First-principles data

orthorhombic YAlO₃ (yttrium monoaluminate) (Imma) by DFT-PBEsol (remark: without LO-TO splitting) → highest Γ-point phonon frequency 760 1/cm
cubic strontium titanium trioxide (Pm3̄m), biaxially strained by +2.4% in the (110) plane by DFT-PBE (remark: without LO-TO splitting) → highest Γ-point phonon frequency 503 1/cm; vs observed: unstrained SrTiO3 (cubic perovskite, Pm-3m): highest zone-centre phonon = 544 cm⁻¹ (single crystal, 300 K, infrared ellipsometry)